Relaxed structures from a DFT study of interstitial F in Nb2O5 (C2/c)

They can include metastable forms and reference structures, such as a clean host or a free molecule. Learned potentials proposed many of the starting structures, and made any amorphous part.

A periodic cell (FNb20O50, charge +3), relaxed in r2SCAN with forces of up to 0.72 eV/Å left:
71
Lattice="6.3972 -7.3394 0.0298 -7.8231 -2.4465 5.3619 -4.9713 -7.3394 -5.4214" pbc="T T T"
Nb -3.569 -11.105 -4.175
Nb -0.651 -13.454 -4.086
O -5.312 -6.955 -4.14
Nb -3.554 -6.227 -4.124
O -1.65 -10.17 -3.509
O -1.63 -15.061 -3.409
O -4.179 -9.571 -2.975
O 2.19 -12.028 -2.884
O -0.652 -12.567 -2.475
O -7.035 -10.112 -2.542
O -0.662 -7.72 -2.521
O -3.15 -11.869 -2.073
O -3.175 -7.048 -2.057
O 3.183 -9.474 -2.033
Nb -1.382 -10.816 -1.729
Nb -4.139 -13.435 -1.413
O -5.956 -12.722 -1.402
Nb 2.254 -10.999 -1.378
Nb -4.2 -8.59 -1.428
Nb -7.737 -8.499 -1.443
O -5.961 -7.817 -1.43
Nb -1.394 -6.146 -1.377
O 0.408 -5.448 -1.448
O 0.392 -10.379 -1.26
Nb 2.178 -6.211 -1.34
O -8.78 -11.9 -0.798
O -2.353 -9.429 -0.754
O -2.334 -14.28 -0.708
O 4.015 -7.047 -0.697
O -2.448 -4.621 -0.73
O -4.895 -10.139 -0.274
O 1.485 -7.714 -0.261
O 1.48 -2.783 -0.28
O -4.881 -14.989 -0.235
F -4.953 -5.274 -0.23
O -7.757 -14.419 0.136
O -7.711 -9.444 0.162
O -1.343 -7.081 0.199
O -1.368 -2.237 0.205
O -1.551 -11.792 0.294
O -10.299 -10.195 0.586
O -3.897 -7.746 0.635
O 2.5 -5.305 0.645
O -3.881 -2.898 0.648
O -3.873 -12.661 0.689
Nb -4.984 -11.133 1.249
Nb -8.464 -10.926 1.184
O -6.707 -6.857 1.228
O -6.746 -11.843 1.257
O -1.522 -10.888 1.254
Nb -2.008 -8.59 1.268
Nb 1.621 -8.619 1.344
O -0.334 -4.523 1.251
Nb -8.586 -6.331 1.358
Nb -2.121 -3.773 1.362
O -0.175 -9.139 1.485
Nb -4.916 -6.345 1.495
O -3.109 -10.255 1.942
O -9.52 -7.852 1.957
O -3.12 -5.332 1.983
O -5.532 -9.562 2.421
O -5.615 -4.619 2.384
O 0.871 -7.022 2.472
O -2.154 -7.687 2.845
O -8.569 -5.335 2.882
O -4.649 -7.019 3.329
O -4.554 -2.101 3.361
Nb -5.603 -3.664 3.94
O -1.017 -10.319 3.999
Nb -2.741 -6.083 4.012
Nb -2.778 -11.048 4.075

A periodic cell (FNb20O50, charge +1), relaxed in r2SCAN with forces of up to 0.34 eV/Å left:
71
Lattice="6.3972 -7.3394 0.0298 -7.8231 -2.4465 5.3619 -4.9713 -7.3394 -5.4214" pbc="T T T"
O 1.147 -14.031 -4.521
Nb -0.747 -13.366 -4.122
Nb -3.652 -11.078 -4.081
Nb -3.356 -6.071 -4.056
O -5.945 -7.551 -3.656
O -1.824 -10.182 -3.399
F -1.944 -14.987 -3.324
O 2.051 -12.014 -2.877
O -4.335 -9.57 -2.891
O -7.195 -10.001 -2.576
O -0.768 -12.514 -2.519
O -0.81 -7.646 -2.496
O -3.28 -11.903 -2.042
O 3.095 -9.472 -2.008
O -3.319 -6.995 -2.037
Nb -4.316 -13.414 -1.412
O -6.101 -12.696 -1.401
Nb 2.077 -11.005 -1.355
Nb -1.495 -10.935 -1.379
O 0.291 -10.249 -1.368
Nb -4.344 -8.53 -1.392
Nb -7.903 -8.571 -1.295
Nb -1.477 -6.112 -1.3
Nb 2.071 -6.112 -1.341
O 0.289 -5.374 -1.294
O -6.14 -7.851 -1.187
O -2.502 -14.328 -0.708
O -8.904 -11.846 -0.74
O -2.547 -9.429 -0.722
O -2.541 -4.574 -0.698
O 3.85 -7.01 -0.641
O -4.955 -14.965 -0.228
O -5.039 -10.102 -0.221
O 1.334 -7.652 -0.154
O -5.061 -5.184 -0.2
O 1.357 -2.75 -0.187
O -1.49 -2.238 0.127
O -7.886 -14.288 0.178
O -1.465 -11.935 0.169
O -7.9 -9.526 0.232
O -1.485 -7.085 0.23
O -10.413 -10.184 0.636
O -4.011 -12.616 0.656
O -4.015 -7.72 0.677
O 2.376 -5.297 0.724
O -4.034 -2.81 0.678
O -6.835 -11.824 1.321
Nb -8.609 -11.105 1.341
Nb -5.054 -11.084 1.304
O -0.507 -9.418 1.279
Nb 1.21 -8.683 1.344
Nb -5.049 -6.164 1.333
Nb -8.548 -6.079 1.268
Nb -2.236 -3.698 1.335
Nb -2.294 -8.608 1.367
O -6.818 -6.907 1.354
O -0.457 -4.459 1.353
O -3.273 -10.17 1.999
O -9.545 -7.684 1.987
O -3.236 -5.26 1.999
O -5.777 -9.556 2.5
O 0.602 -7.113 2.504
O -5.746 -4.64 2.499
O -8.59 -5.168 2.832
O -2.212 -7.649 2.907
O -4.718 -7.011 3.383
O -4.742 -2.091 3.353
Nb -2.944 -10.989 4.021
O -1.154 -10.282 3.967
Nb -2.93 -6.037 4.008
Nb -5.768 -3.632 4.027

A periodic cell (FNb20O50, charge +1), relaxed in r2SCAN with forces of up to 0.35 eV/Å left:
71
Lattice="6.3972 -7.3394 0.0298 -7.8231 -2.4465 5.3619 -4.9713 -7.3394 -5.4214" pbc="T T T"
Nb -0.722 -13.494 -4.008
Nb -3.55 -11.02 -4.041
O -5.329 -6.864 -4.044
Nb -3.549 -6.114 -4.038
O -1.714 -10.109 -3.373
O -1.759 -15.014 -3.298
O 2.108 -11.922 -2.869
O -4.25 -9.486 -2.877
O -7.078 -9.943 -2.669
O -0.691 -12.469 -2.5
O -0.724 -7.59 -2.405
O -3.227 -11.844 -2.044
O 3.159 -9.386 -1.976
O -3.264 -6.952 -1.989
O -6.018 -12.663 -1.364
Nb -4.324 -8.469 -1.353
O -6.133 -7.819 -1.384
Nb -4.222 -13.398 -1.35
Nb -1.429 -10.966 -1.337
Nb 2.107 -10.925 -1.343
O 0.331 -10.195 -1.295
Nb -7.886 -8.638 -1.33
Nb -1.441 -6.034 -1.317
Nb 2.132 -6.003 -1.326
O 0.342 -5.298 -1.326
O -8.799 -11.789 -0.882
O -2.465 -14.364 -0.694
O -2.48 -9.407 -0.684
O -2.469 -4.478 -0.699
O 3.92 -6.938 -0.625
O -7.933 -10.682 -0.522
O -4.998 -14.93 -0.184
O -5.041 -10.041 -0.206
O 1.422 -7.553 -0.152
O -4.965 -5.126 -0.206
O 1.513 -2.648 -0.162
O -7.825 -14.379 0.17
O -1.451 -11.949 0.185
O -1.454 -7.012 0.232
O -1.385 -2.134 0.157
O -10.25 -10.066 0.629
F -7.635 -8.884 0.638
O -3.948 -12.569 0.683
O -3.975 -7.681 0.679
O 2.452 -5.212 0.741
O -3.94 -2.752 0.667
Nb -2.133 -8.653 1.25
Nb -4.984 -11.031 1.329
O -0.356 -9.32 1.339
Nb -8.537 -6.147 1.349
Nb -4.927 -6.094 1.342
O -0.344 -4.397 1.309
Nb -2.144 -3.686 1.294
Nb -8.558 -11.016 1.426
Nb 1.436 -8.554 1.362
O -6.719 -6.74 1.406
O -6.757 -11.735 1.483
O -3.181 -10.127 1.974
O -9.599 -7.658 2.028
O -3.126 -5.236 2.002
O -5.651 -9.453 2.525
O 0.681 -7.046 2.542
O -5.695 -4.535 2.489
O -8.533 -5.114 2.844
O -2.101 -7.687 2.879
O -4.648 -6.892 3.411
O -4.681 -2.053 3.378
Nb -2.92 -10.926 4.037
O -1.14 -10.13 4.022
Nb -2.726 -6.25 3.957
Nb -5.82 -3.562 4.01

A periodic cell (FNb20O50, charge -1), relaxed in r2SCAN with forces of up to 0.11 eV/Å left:
71
Lattice="6.3972 -7.3394 0.0298 -7.8231 -2.4465 5.3619 -4.9713 -7.3394 -5.4214" pbc="T T T"
Nb -3.583 -11.119 -4.093
Nb -3.466 -6.187 -4.073
Nb -0.682 -13.559 -4.041
O -5.301 -6.89 -4.034
O -1.722 -15.091 -3.399
O -1.863 -10.207 -3.412
O -4.301 -9.537 -2.93
O 2.142 -11.996 -2.838
O -7.117 -10.107 -2.554
O -0.706 -12.57 -2.495
O -0.689 -7.569 -2.546
O 0.273 -10.054 -2.288
O -3.227 -11.868 -2.025
O 3.107 -9.455 -1.999
O -3.201 -7.003 -2.017
Nb -4.223 -13.417 -1.359
O -6.027 -12.754 -1.429
Nb -1.377 -10.936 -1.444
Nb 1.942 -10.9 -1.404
Nb -4.252 -8.542 -1.409
O -6.037 -7.848 -1.367
Nb -1.455 -6.026 -1.353
Nb -7.821 -8.613 -1.329
Nb 2.148 -6.102 -1.348
O 0.373 -5.371 -1.342
O -2.458 -14.397 -0.7
O -8.854 -11.912 -0.683
O -2.348 -9.416 -0.737
O 3.95 -7.015 -0.664
O -2.449 -4.5 -0.733
O -4.822 -10.079 -0.253
O -4.85 -5.269 -0.269
O -4.964 -15.022 -0.233
F 0.235 -10.653 -0.151
O 1.398 -7.683 -0.199
O 1.408 -2.792 -0.203
O -1.594 -12.055 0.1
O -7.823 -14.423 0.186
O -7.83 -9.568 0.2
O -1.435 -7.042 0.179
O -1.406 -2.179 0.192
O -3.919 -2.811 0.647
O -4.003 -12.671 0.683
O -10.312 -10.213 0.688
O -3.948 -7.735 0.68
O 2.442 -5.312 0.707
O -6.636 -11.71 0.972
Nb -4.903 -11.064 1.297
Nb -2.136 -8.583 1.349
O -6.727 -6.9 1.308
Nb -4.937 -6.171 1.304
Nb -8.496 -6.142 1.264
O -0.4 -4.488 1.331
Nb -2.176 -3.738 1.314
Nb -8.443 -11.194 1.443
Nb 1.463 -8.605 1.372
O -0.357 -9.198 1.592
O -9.561 -7.707 1.947
O -3.117 -10.16 2.001
O -3.176 -5.273 2.015
O -5.677 -9.55 2.483
O 0.788 -7.033 2.513
O -5.676 -4.634 2.501
O -8.549 -5.184 2.837
O -2.187 -7.618 2.894
O -4.664 -7.005 3.382
O -4.64 -2.131 3.392
Nb -2.838 -11.015 4.034
O -1.062 -10.291 4.113
Nb -2.85 -6.094 4.07
Nb -5.662 -3.667 4.056

A periodic cell (FNb20O50, charge -1), relaxed in r2SCAN with forces of up to 0.15 eV/Å left:
71
Lattice="6.3972 -7.3394 0.0298 -7.8231 -2.4465 5.3619 -4.9713 -7.3394 -5.4214" pbc="T T T"
O -5.309 -6.893 -4.094
Nb -3.526 -6.186 -4.108
Nb -0.714 -13.525 -4.01
Nb -3.541 -11.075 -4.041
O -1.725 -15.044 -3.375
O -1.718 -10.149 -3.375
O 2.153 -11.979 -2.872
O -4.275 -9.541 -2.886
O -7.07 -10.052 -2.553
O -0.694 -12.503 -2.492
O -0.702 -7.618 -2.535
O -3.217 -6.984 -2.072
O -3.215 -11.872 -2.011
O -9.558 -9.364 -1.973
O 3.207 -9.44 -2.022
Nb -4.264 -13.403 -1.394
O -6.044 -12.688 -1.395
Nb -4.249 -8.499 -1.399
O -6.018 -7.765 -1.435
Nb -1.394 -6.048 -1.395
Nb 2.19 -10.98 -1.349
Nb -1.397 -10.935 -1.342
O 0.392 -10.243 -1.323
Nb -7.807 -8.509 -1.349
Nb 2.164 -6.184 -1.282
O 0.409 -5.361 -1.344
O -2.441 -14.297 -0.715
O -8.827 -11.886 -0.737
O -2.462 -9.405 -0.73
O -2.424 -4.509 -0.741
O 4.01 -7.032 -0.627
O -4.967 -14.95 -0.226
O -4.97 -10.05 -0.207
O 1.495 -7.659 -0.117
O -4.961 -5.116 -0.127
O 1.435 -2.649 -0.053
O -7.78 -14.398 0.198
O -1.42 -11.92 0.196
O -7.772 -9.51 0.171
O -1.543 -6.941 0.159
O -1.275 -2.203 0.162
O -3.948 -12.601 0.644
O -10.319 -10.155 0.581
O -3.734 -2.702 0.566
O -4.003 -7.692 0.656
O 2.496 -5.261 0.715
O -0.46 -9.022 1.096
O -6.785 -6.951 1.167
O -6.749 -11.786 1.305
Nb -8.535 -11.067 1.295
Nb -4.958 -11.05 1.314
Nb -2.233 -8.536 1.33
Nb -8.539 -6.169 1.267
O -0.346 -4.474 1.346
Nb -2.132 -3.712 1.348
Nb 1.422 -8.713 1.429
Nb -5.021 -6.168 1.371
O -9.559 -7.708 1.93
F -5.609 -3.348 1.861
O -3.158 -10.139 1.992
O -3.241 -5.196 2.025
O -5.7 -9.571 2.511
O 0.749 -7.097 2.523
O -8.529 -5.199 2.811
O -2.038 -7.584 2.877
O -5.868 -5.279 2.932
O -4.506 -7.189 3.386
Nb -5.64 -3.715 3.923
Nb -2.806 -11.005 4.038
O -1.002 -10.286 3.983
Nb -2.853 -6.136 4.061

A periodic cell (FNb20O50, charge +1), relaxed in r2SCAN with forces of up to 0.20 eV/Å left:
71
Lattice="6.3972 -7.3394 0.0298 -7.8231 -2.4465 5.3619 -4.9713 -7.3394 -5.4214" pbc="T T T"
Nb -0.665 -13.529 -4.113
Nb -3.494 -11.081 -4.092
O -5.275 -6.938 -4.119
Nb -3.519 -6.193 -4.1
O -1.694 -15.073 -3.42
O -1.698 -10.148 -3.374
O 2.207 -12.009 -2.862
O -4.234 -9.532 -2.94
O -0.643 -12.467 -2.662
O -7.06 -10.099 -2.576
O -0.644 -7.632 -2.526
O -3.174 -6.992 -2.062
O -3.165 -11.89 -2.039
O 3.199 -9.442 -2.04
Nb -4.162 -13.47 -1.409
O -5.945 -12.684 -1.361
Nb -1.384 -10.968 -1.407
Nb 2.237 -10.938 -1.383
O 0.414 -10.303 -1.418
Nb -7.744 -8.577 -1.404
Nb -4.201 -8.53 -1.423
O -5.992 -7.794 -1.386
Nb -1.39 -6.112 -1.359
Nb 2.145 -6.176 -1.321
O 0.4 -5.382 -1.345
O -2.484 -14.471 -0.735
O -8.795 -11.905 -0.741
O -2.421 -9.403 -0.729
O 3.989 -7.008 -0.711
O -2.436 -4.569 -0.713
O -4.964 -14.947 -0.213
O -1.131 -12.58 -0.234
O -4.933 -10.07 -0.25
O 1.465 -7.696 -0.226
F -4.926 -5.241 -0.201
O 1.479 -2.756 -0.199
O -7.757 -14.44 0.096
O -7.739 -9.554 0.14
O -1.383 -7.072 0.176
O -1.417 -2.19 0.164
O -3.787 -12.555 0.641
O -1.132 -11.344 0.575
O -10.276 -10.161 0.621
O -3.934 -2.875 0.636
O -3.92 -7.705 0.653
O 2.489 -5.288 0.657
O -6.689 -11.805 1.296
Nb -8.478 -11.062 1.3
Nb -4.925 -11.037 1.28
Nb -2.097 -8.634 1.322
Nb -8.548 -6.185 1.328
O -0.308 -4.464 1.321
Nb -2.096 -3.76 1.316
O -0.295 -9.259 1.408
Nb 1.518 -8.644 1.359
O -6.694 -6.938 1.377
Nb -4.94 -6.322 1.527
O -9.491 -7.719 1.938
O -3.139 -10.147 2.01
O -3.12 -5.28 1.996
O -5.65 -9.531 2.452
O 0.761 -7.056 2.461
O -5.629 -4.642 2.465
O -2.11 -7.608 2.837
O -8.51 -5.236 2.888
O -4.601 -2.131 3.328
O -4.628 -7.014 3.35
Nb -2.765 -10.986 4.023
O -1 -10.267 4.042
Nb -2.727 -6.067 4.024
Nb -5.6 -3.66 4.007

A periodic cell (FNb20O50, charge +5), relaxed in r2SCAN with forces of up to 1.02 eV/Å left:
71
Lattice="6.3972 -7.3394 0.0298 -7.8231 -2.4465 5.3619 -4.9713 -7.3394 -5.4214" pbc="T T T"
Nb -3.616 -11.123 -4.235
O -5.343 -6.964 -4.182
Nb -0.698 -13.463 -4.101
Nb -3.661 -6.113 -4.023
O -1.625 -10.141 -3.531
O -1.689 -15.074 -3.425
O -4.164 -9.585 -3.039
O 2.122 -11.98 -2.875
O -7.07 -10.104 -2.568
O -0.672 -12.592 -2.486
O -0.652 -7.697 -2.503
O -3.152 -11.886 -2.09
O -3.201 -7.047 -2.064
O 3.186 -9.455 -2.029
Nb -1.428 -10.823 -1.788
Nb -4.181 -8.63 -1.485
Nb -7.714 -8.48 -1.491
Nb -4.179 -13.431 -1.405
O -5.979 -12.706 -1.397
O -5.948 -7.838 -1.433
Nb 2.143 -6.184 -1.372
O 0.377 -5.43 -1.386
Nb 2.236 -10.938 -1.339
O 0.364 -10.397 -1.27
Nb -1.409 -6.157 -1.333
O -8.816 -11.859 -0.774
O -2.323 -14.274 -0.731
O -2.38 -9.513 -0.725
O 3.98 -7.018 -0.727
O -2.465 -4.593 -0.737
O 1.446 -2.81 -0.355
O -4.927 -10.156 -0.329
O 1.457 -7.704 -0.265
F -4.852 -5.347 -0.258
O -4.871 -14.947 -0.181
O -7.788 -14.396 0.141
O -7.774 -9.431 0.136
O -1.436 -7.11 0.213
O -1.453 -2.226 0.161
O -0.784 -11.922 0.408
O -3.739 -12.577 0.611
O -10.344 -10.157 0.648
O -3.943 -7.849 0.598
O 2.477 -5.3 0.648
O -3.973 -2.899 0.657
Nb -4.857 -11.044 1.246
Nb -8.316 -10.933 1.229
O -0.38 -4.535 1.242
O -6.645 -11.819 1.314
Nb -2.082 -8.642 1.349
Nb 1.526 -8.588 1.337
O -6.704 -6.848 1.289
Nb -8.624 -6.377 1.316
Nb -2.152 -3.758 1.329
O -0.282 -9.27 1.351
Nb -4.856 -6.455 1.416
O -0.587 -11.408 1.614
O -3.091 -10.214 1.962
O -9.539 -7.84 1.99
O -3.267 -5.27 1.99
O -5.841 -4.463 2.136
O -5.607 -9.509 2.387
O 0.776 -7.078 2.49
O -8.569 -5.281 2.81
O -2.185 -7.626 2.86
O -4.705 -6.951 3.317
O -4.626 -2.131 3.335
Nb -2.816 -11.011 4.032
O -0.996 -10.33 3.953
Nb -2.774 -6.061 4.027
Nb -5.596 -3.478 4.304

A periodic cell (FNb48O120, charge -1), relaxed in r2SCAN:
169
Lattice="-12.7944 0 -0.0595 -3.5454 7.3394 -10.813 -3.5454 -7.3394 -10.813" pbc="T T T"
O -17.412 -0.328 -21.003
O -7.446 0.463 -20.264
O -10.263 -0.342 -19.632
O -12.784 0.304 -19.147
O -15.608 -0.26 -18.795
O -11.75 -2.066 -18.263
O -18.149 0.359 -18.297
Nb -9.952 -1.159 -17.591
Nb -6.376 -1.177 -17.588
O -8.162 -0.446 -17.588
Nb -16.356 1.25 -17.613
Nb -12.777 1.306 -17.624
O -14.587 1.924 -17.413
O -17.369 -2.085 -16.973
O -17.354 2.8 -16.976
O -10.975 0.388 -16.949
O -13.448 -0.285 -16.464
O -7.088 -2.721 -16.433
O -7.086 2.156 -16.42
O -16.377 0.259 -16.076
O -9.958 -2.127 -16.045
O -9.903 2.736 -16.027
O -12.46 -2.804 -15.563
O -12.443 2.096 -15.563
O -6.078 -0.376 -15.53
O -8.875 -4.403 -14.985
Nb -10.661 -3.692 -14.902
Nb -7.084 -3.719 -14.906
O -15.268 -1.987 -14.925
Nb -17.058 -1.271 -14.919
Nb -13.484 -1.249 -14.925
O -8.875 0.45 -14.893
Nb -10.657 1.184 -14.893
Nb -7.084 1.175 -14.885
O -15.25 2.913 -14.883
Nb -17.039 3.618 -14.918
Nb -13.469 3.647 -14.925
O -11.667 4.519 -14.253
O -5.294 -2.813 -14.221
O -11.678 -0.365 -14.24
O -5.28 2.073 -14.212
O -14.241 -4.59 -13.767
O -14.202 0.297 -13.771
O -14.166 5.206 -13.768
O -7.818 -2.188 -13.711
O -7.805 2.716 -13.719
O -17.071 -5.186 -13.404
O -17.058 -0.292 -13.38
O -10.649 2.159 -13.352
O -17.017 4.588 -13.379
O -10.653 -2.738 -13.346
O -6.788 -4.529 -12.862
O -13.189 -2.073 -12.878
O -13.174 2.818 -12.87
O -6.789 0.345 -12.83
O -6.745 5.225 -12.843
O -9.477 -5.566 -12.675
Nb -7.755 -6.106 -12.218
Nb -11.327 -5.991 -12.192
Nb -14.23 -3.61 -12.224
Nb -4.994 -3.634 -12.184
O -16.03 -2.88 -12.229
Nb -11.394 -1.179 -12.2
Nb -7.818 -1.207 -12.175
O -9.606 -0.471 -12.193
Nb -4.991 1.249 -12.159
Nb -14.21 1.275 -12.226
O -15.997 1.984 -12.222
Nb -11.368 3.716 -12.206
Nb -7.791 3.71 -12.19
O -9.579 4.437 -12.198
Nb -4.948 6.145 -12.174
Nb -14.163 6.193 -12.23
O -12.397 0.372 -11.557
O -12.382 5.268 -11.555
O -12.582 -4.558 -11.54
O -6.013 -2.096 -11.513
O -5.997 2.801 -11.506
O -15.031 -5.156 -11.062
O -14.912 -0.276 -11.076
O -14.895 4.636 -11.066
O -8.542 -2.699 -10.969
O -8.512 2.177 -11.013
O -8.519 7.071 -11.036
F -10.393 -4.554 -10.9
O -11.341 -7.053 -10.706
O -11.39 -2.169 -10.655
O -11.365 2.737 -10.67
O -5.004 -4.614 -10.639
O -4.975 0.268 -10.625
O -4.949 5.163 -10.636
O -7.545 -5.26 -10.154
O -13.914 -2.81 -10.183
O -13.885 2.1 -10.189
O -7.489 -0.351 -10.138
O -7.482 4.55 -10.143
Nb -14.914 -6.13 -9.539
Nb -5.682 -6.138 -9.468
Nb -11.946 -3.787 -9.543
O -3.914 -1.985 -9.472
Nb -14.897 -1.292 -9.55
Nb -5.7 -1.282 -9.463
O -10.297 0.473 -9.501
Nb -12.087 1.19 -9.508
Nb -8.505 1.187 -9.482
O -3.892 2.917 -9.471
Nb -14.899 3.646 -9.537
Nb -5.678 3.635 -9.465
O -10.292 5.37 -9.502
Nb -12.079 6.094 -9.52
Nb -8.504 6.088 -9.496
Nb -8.544 -3.717 -9.441
O -13.051 -5.256 -8.874
O -13.125 -0.335 -8.873
O -13.098 4.555 -8.863
O -6.722 -2.841 -8.823
O -6.697 2.095 -8.815
O -10.259 -4.276 -8.694
O -2.796 -4.607 -8.304
O -9.127 -2.041 -8.341
O -2.845 0.293 -8.334
O -9.229 2.748 -8.337
O -2.833 5.181 -8.312
O -12.185 -2.684 -8.052
O -12.07 2.183 -7.979
O -5.638 -5.159 -7.937
O -5.709 -0.294 -7.926
O -5.683 4.63 -7.934
O -14.643 -2.06 -7.478
O -14.589 2.814 -7.494
O -8.104 -4.536 -7.397
O -8.198 0.424 -7.418
Nb -2.807 -3.619 -6.766
O -4.588 -2.896 -6.773
Nb -12.775 -1.219 -6.846
Nb -9.205 -1.139 -6.777
O -11.007 -0.451 -6.809
Nb -2.8 1.243 -6.794
Nb -6.383 1.275 -6.759
O -4.594 1.976 -6.787
Nb -12.799 3.715 -6.809
Nb -9.224 3.723 -6.799
O -11.009 4.446 -6.801
Nb -6.38 -3.614 -6.744
O -13.806 0.353 -6.176
O -7.401 -2.066 -6.113
O -7.415 2.827 -6.129
O -9.932 -2.722 -5.659
O -3.526 -0.306 -5.636
O -9.935 2.178 -5.635
O -12.781 -2.193 -5.297
O -12.784 2.725 -5.282
O -6.375 0.301 -5.211
O -2.494 -2.839 -4.726
O -8.904 -0.343 -4.736
O -2.517 2.076 -4.726
O -5.319 -1.989 -4.069
Nb -3.528 -1.285 -4.098
Nb -7.109 -1.248 -4.062
O -11.709 0.46 -4.1
Nb -13.51 1.159 -4.128
Nb -9.938 1.205 -4.089
O -1.663 -0.416 -3.429
O -8.153 2.113 -3.416
O -4.093 0.223 -2.94
O -7.17 -0.313 -2.515
O -9.604 0.41 -2.042
O -12.416 -0.456 -1.409
O -2.409 0.338 -0.696

A periodic cell (FNb48O120, charge +1), relaxed in r2SCAN with forces of up to 0.11 eV/Å left:
169
Lattice="-12.7944 0 -0.0595 -3.5454 7.3394 -10.813 -3.5454 -7.3394 -10.813" pbc="T T T"
O -17.429 -0.346 -20.986
O -7.439 0.458 -20.284
O -10.235 -0.361 -19.644
O -12.744 0.314 -19.16
O -15.629 -0.253 -18.782
O -11.735 -2.078 -18.264
O -18.144 0.371 -18.281
Nb -9.929 -1.182 -17.597
Nb -6.363 -1.169 -17.571
O -8.147 -0.449 -17.585
Nb -16.338 1.275 -17.61
Nb -12.769 1.275 -17.617
O -14.554 2.001 -17.611
O -17.358 -2.081 -16.961
O -10.959 0.361 -16.958
O -17.359 2.819 -16.953
O -13.478 -0.284 -16.465
O -7.084 -2.72 -16.417
O -7.087 2.182 -16.394
O -9.931 -2.17 -16.065
O -16.33 0.284 -16.079
O -9.917 2.703 -16.086
O -12.452 -2.816 -15.588
O -12.461 2.082 -15.57
O -6.053 -0.357 -15.533
O -8.863 -4.445 -14.901
Nb -10.646 -3.722 -14.909
Nb -7.077 -3.71 -14.888
O -15.261 -1.99 -14.929
Nb -17.043 -1.264 -14.923
Nb -13.468 -1.272 -14.931
O -8.853 0.431 -14.893
Nb -10.642 1.151 -14.929
Nb -7.082 1.177 -14.869
O -15.266 2.892 -14.894
Nb -17.061 3.624 -14.905
Nb -13.486 3.588 -14.871
O -5.282 -2.801 -14.211
O -11.686 -0.373 -14.249
O -5.272 2.081 -14.194
O -11.677 4.549 -14.185
O -14.208 -4.618 -13.767
O -14.219 0.283 -13.777
O -14.205 5.168 -13.752
O -7.818 -2.17 -13.725
O -7.784 2.703 -13.675
O -10.631 2.214 -13.474
O -17.044 -5.168 -13.374
O -10.644 -2.742 -13.37
O -17.043 -0.283 -13.379
O -17.057 4.617 -13.376
O -13.174 -2.11 -12.898
O -13.161 2.797 -12.858
O -6.783 5.268 -12.852
O -6.771 -4.522 -12.839
O -6.774 0.35 -12.829
Nb -11.364 -6.055 -12.199
Nb -7.791 -6.068 -12.199
O -9.574 -5.338 -12.195
Nb -14.199 -3.634 -12.232
Nb -4.974 -3.612 -12.166
O -15.981 -2.892 -12.224
Nb -11.368 -1.219 -12.207
Nb -7.816 -1.185 -12.195
O -9.598 -0.444 -12.188
Nb -14.192 1.224 -12.227
Nb -4.961 1.247 -12.16
O -15.977 1.98 -12.2
Nb -11.358 3.728 -12.236
Nb -7.733 3.764 -12.191
O -9.564 4.391 -12.229
Nb -14.159 6.17 -12.23
Nb -4.932 6.186 -12.163
O -12.48 0.237 -11.562
O -12.395 5.292 -11.563
O -12.397 -4.524 -11.549
O -6.004 -2.076 -11.504
O -6.017 2.786 -11.503
O -14.918 -5.162 -11.054
O -11.113 2.12 -11.057
O -14.91 4.628 -11.055
O -8.522 -2.719 -11.017
O -14.956 -0.258 -11.024
F -8.509 2.113 -10.985
O -8.499 7.053 -11.048
O -11.369 -7.037 -10.667
O -11.344 -2.19 -10.662
O -4.963 -4.602 -10.634
O -4.973 0.271 -10.617
O -4.987 5.165 -10.649
O -11.126 3.353 -10.252
O -13.881 -2.796 -10.177
O -13.783 2.138 -10.186
O -7.486 -5.256 -10.149
O -7.509 -0.356 -10.127
O -7.508 4.497 -10.148
Nb -14.903 -6.146 -9.521
Nb -5.671 -6.148 -9.482
O -10.296 -4.441 -9.486
Nb -12.079 -3.708 -9.498
Nb -8.509 -3.725 -9.494
O -3.905 -2.014 -9.456
Nb -14.923 -1.286 -9.516
Nb -5.681 -1.274 -9.471
Nb -12.148 1.177 -9.468
O -3.884 2.908 -9.467
Nb -5.685 3.611 -9.471
Nb -14.908 3.672 -9.514
Nb -12.09 6.097 -9.5
Nb -8.48 6.097 -9.496
O -10.282 0.424 -9.406
O -10.28 5.457 -9.448
Nb -8.531 1.04 -9.262
O -13.109 -5.242 -8.846
O -6.715 -2.801 -8.823
O -13.084 -0.368 -8.848
O -6.693 2.072 -8.799
O -13.112 4.561 -8.817
O -9.203 2.736 -8.351
O -2.833 -4.609 -8.291
O -9.229 -2.177 -8.308
O -2.808 0.28 -8.3
O -2.833 5.184 -8.304
O -12.072 -2.722 -7.959
O -5.671 -5.163 -7.949
O -5.689 -0.278 -7.933
O -12.1 2.116 -7.908
O -5.673 4.615 -7.949
O -14.591 -2.079 -7.471
O -14.585 2.817 -7.48
O -8.196 -4.52 -7.446
O -8.207 0.348 -7.433
Nb -6.386 -3.629 -6.78
Nb -2.824 -3.631 -6.754
O -4.604 -2.892 -6.769
Nb -12.793 -1.201 -6.78
O -11.003 -0.473 -6.768
Nb -6.331 1.283 -6.763
Nb -2.785 1.269 -6.767
O -4.576 2.013 -6.753
Nb -12.787 3.716 -6.796
Nb -9.21 3.724 -6.806
O -11 4.431 -6.819
Nb -9.25 -1.266 -6.734
O -7.419 -2.092 -6.1
O -13.812 0.358 -6.146
O -7.408 2.798 -6.141
O -9.93 2.164 -5.658
O -9.951 -2.757 -5.612
O -3.551 -0.276 -5.63
O -12.791 2.741 -5.252
O -12.772 -2.171 -5.246
O -6.378 0.282 -5.237
O -2.507 -2.797 -4.711
O -8.905 -0.365 -4.744
O -2.509 2.084 -4.718
O -5.316 -1.984 -4.072
Nb -7.095 -1.249 -4.072
Nb -3.533 -1.242 -4.091
O -11.717 0.46 -4.104
Nb -13.499 1.194 -4.098
Nb -9.934 1.19 -4.117
O -1.73 -0.359 -3.395
O -8.131 2.086 -3.443
O -4.248 0.292 -2.926
O -7.086 -0.265 -2.542
O -9.617 0.376 -2.07
O -12.416 -0.439 -1.393
O -2.439 0.372 -0.713
